DFT results

Calculations on V3B4 (space group Immm, no. 71) (+1.5% uniaxial strain along [001]) with DFT (r2SCAN) yield a cell length a of 2.966 Å, a cell length b of 3.018 Å, a c-axis length of 13.36 Å, a density of 5.446 g/cm^3, an average nearest-neighbor distance of 1.964 Å and a minimum first-shell coordination distance d_min of B of 1.747 Å. In the lab, V3B4 (Immm) shows a = 2.982, b = 3.06, c = 13.225 Å (295 K, diffraction, on the paper's own axes). In the lab, unstrained V3B4 (D7b, orthorhombic, Immm) shows a density of 5.44 g/cm³ (calculated from the unit cell).